Experimentally, SnS2 (berndtite, P-3m1) has a formation enthalpy of -40 kcal/mol. According to rev-vdW-DF2, stannic sulfide (SnS2) [Pa-3] (remark: doubtful: it includes the strain energy of another functional's geometry) has a formation energy per atom of -0.34 eV per atom.
At the vdW-DF-C09 level, Ni1 Pd7 [Fm-3m] (remark: doubtful: the run may have ended in a false, metastable or unconverged electronic or spin state) shows an electronic DOS in a window of about ±0.2 eV centered on the Fermi energy of 2.330 states/eV per atom and a maximum local spin moment of 0.000 Bohr magnetons.
At the r²SCAN level, N3 Zr4 [I4/mmm] shows a theoretical E_g of 0.00 eV.
According to r2SCAN+D3(BJ)-ATM, CsRb3AuICl2 [Pm] has a V/N of 42.0 Å^3/atom.
At the r²SCAN level, rhombohedral Al4C3 [R-3m] (+3% uniaxial strain along [11-20]) shows an elastic strain energy of 9.101 meV atom⁻¹ and a uniaxial stress σ (positive in tension) of 8.410 GPa.
At the r²SCAN level, Hg2 Mg4 Se1 Te5 [P3m1] (-1.6% strain applied along the [11-20] axis) shows a theoretical minimum direct energy gap of 0.228 eV.
In experiments on unstrained Au (Fm-3m), the plasma energy is 8.7 eV. At the revTPSS level, gold (Au) (+1% strain applied along the [110] axis) shows an electronic DOS in a window of about ±0.2 eV centered on the Fermi energy of 0.285 states/eV per atom, an avg. Fermi velocity v_F of 13.47 10⁵ m/s, a Drude ħω_p (rms average over x, y and z) of 8.864 eV and a directionally averaged resistivity–mean free path product of 8.553 10⁻¹⁶ Ω m².
At the PBEsol level, Cu1 Ru1 [P4mm] shows a V/N of 12.5 Å^3/atom.
At the r2SCAN+rVV10 level, ruthenium monoboride (RuB) [P63/mmc] shows an electronic DOS in a window of about ±0.2 eV centered on the Fermi energy of 0.730 states/eV per atom and an avg. Fermi velocity v_F of 4.069 10⁵ m/s.
According to PBEsol+DMFT, Ir1 Mn1 Nb1 Ni1 [Pmmm] has a largest long-lived d-shell local moment in the paramagnetic state of 2.381 Bohr magnetons and a largest instantaneous d-shell magnetic moment of 2.922 Bohr magnetons.
At the LDA level, K6 O2 Se1 [P-31m] shows a lowest zone-center optical phonon frequency (negative if imaginary) of 12.60 1/cm.
According to r²SCAN, BaBi2B2O7 [R32] has an average high-frequency dielectric constant of 4.036, a polarization-averaged long-wavelength refractive index of 2.009 and an optical birefringence (extraordinary minus ordinary) of -0.258.
According to HSE06, HfTi2Os3Al6 [Imm2] has a theoretical minimum direct energy gap of 0.581 eV.
According to AM05, B1 O2 S1 Y1 [Cmc21] has a V/N of 18.3 Å^3/atom.
At the r²SCAN level, Al1 C1 O1 Sc1 [P63mc] (-1.6% strain applied along the [1-100] axis) shows an elastic strain energy of 3.214 meV atom⁻¹ and a uniaxial stress σ (positive in tension) of -5.359 GPa.
When Al0.75Ga0.25N (alloy, wurtzite, P63mc) is measured, the band gap is 5.25 eV (film, 300 K, deep-UV photoluminescence). According to HSE06, GaAl3N4 [Cm] has a theoretical minimum direct energy gap of 4.909 eV.
According to r²SCAN, NiPd5Ag2 [P2/m] (on the lattice of Pd5PtAg2) has an average nearest-neighbour interatomic distance of 2.717 angstrom and an avg. NN distance at the Ni site (12 neighbors) of 2.740 angstrom.
According to r2SCAN+D3(BJ), boron monoselenide (BSe) [R-3m] (remark: doubtful: the cell may not be fully relaxed) has a theoretical minimum direct energy gap of 3.242 eV.
According to mBEEF, Al1 B1 Ga4 N6 [R3] (6 GPa) (remark: doubtful: the pseudopotential, basis or grid may have caused an error) has a theoretical minimum direct energy gap of 3.324 eV.
According to r²SCAN, Ag2 Al1 B1 S4 [I-4] (+1.5% equibiaxial strain in (001)) has a V/N of 18.8 Å^3/atom.
According to PBE0, Ag2 Cd1 Si1 Te4 [I-42m] has a theoretical minimum direct energy gap of 1.665 eV.
At the r²SCAN level, Rh7 Ti1 [Fm-3m] shows a formation energy per atom of -0.36 eV per atom.
When LuVO4 (I41/a) is measured, the highest zone-centre phonon is 830 cm⁻¹ (Raman). According to r²SCAN, scheelite-type lutetium vanadate (remark: without LO-TO splitting) has a highest Γ-point phonon frequency of 843 1/cm.
According to PBEsol, TlCdPCl6 [P312] has an elastic constant C13 of 15.05 GPa, an elastic constant C33 of 20.20 GPa, an elastic constant C44 of 8.34 GPa, a Poisson's ratio (Hill) of 0.358, a longitudinal acoustic velocity (polycrystalline average) of 2.814 km s⁻¹ and a shear sound speed (polycrystalline) of 1.324 km s⁻¹.